With DFT (LDA), we obtain for rhombohedral GaBP2 (space group R3m, No. 160) a wavenumber of the lowest-lying optical phonon at the Brillouin zone centre (negative if imaginary) of 125.4 cm⁻¹. With PET-MAD-S 1.6 (machine-learned potential), we obtain for a neutral Sn vacancy in SnGe5Si2 (space group P3m1) (32-atom cell, from the pure elements) an energy of formation of 1.92 eV. Calculations on the Ge_Bi defect in tetragonal K2AgBiSb2 (space group P-4m2, No. 115) (1 in 4) with DFT-PBE yield a DOS near EF (about ±0.4 eV) of 0.261 states/eV per atom. With revTPSS, we obtain for the La_Sr defect in tetragonal SrAl4 (space group I4/mmm, No. 139) (1 in 5) a DOS near EF (about ±0.4 eV) of 0.330 states/eV per atom. With DFT-r2SCAN, we obtain for the (11-20) surface of CdHg2Te3 (space group P3m1) (9.2 Å film) a surface energy of 0.18 J/m². With DFT (LDA), we obtain for a sheet of W2Se3S (space group Cm) (1 layer) (remark: doubtful) an electron affinity χ of 3.99 eV. With PET-OMat-S (machine-learned potential), we obtain for tetragonal Ti2NbN3 (space group I4/mmm, No. 139) a bulk modulus K of 273 GPa. With DFT-r2SCAN, we obtain for ringwoodite (Mg2SiO4) a Hill shear modulus of 131.7 GPa, an isotropic Young's modulus in the Voigt–Reuss–Hill (VRH) scheme of 322.7 GPa, an elastic modulus C11 of 352.2 GPa, an elastic modulus C12 of 117.7 GPa, an elastic modulus C44 of 142.3 GPa and a Hill-averaged Poisson ratio of 0.225. As measured, Mg2SiO4 (Fd-3m) has a shear modulus of 119 GPa (ringwoodite), a C11 of 327 GPa (ringwoodite, single crystal, 298 K, adiabatic), a C12 of 112 GPa (single crystal, Brillouin scattering) and a C44 of 126 GPa (single crystal, Brillouin scattering). As measured, Mg2SiO4 (Pnma) has a Young's modulus of 198 GPa (296 K, from the bulk modulus and Poisson's ratio measured by Chung) and a Poisson's ratio of 0.242 (296 K, quoted from Chung). Calculations on the V_Se[0] defect (site 3 of 4) in hexagonal ordered W0.25Mo0.75Se2 (space group P-6m2, No. 187) (36-atom cell) with GFN1-xTB (tight binding) yield a theoretical maximum bandgap in the neighbourhood of the Fermi energy of 0.431 eV and a theoretical HOMO-LUMO energy gap ΔEHL of 0.431 eV. Calculations on monoclinic ordered Na0.5Li1.5CO3 (space group C2/m, No. 12) with DFT-r2SCAN yield an electron effective mass m* of 0.74 m₀. With PBE+D3(BJ), we obtain for C substituting for N (site 6 of 8) in SiGe5N8 (space group Cc) (1 in 16) (remark: doubtful: it includes the strain energy of another functional's geometry) a substitutional energy of 3.01 eV. Calculations on the Cl_S defect in a sheet of NbS2 (1 in 24) with GFN1-xTB (tight binding) yield a DOS near EF (about ±0.4 eV) of 0.781 states/eV per atom.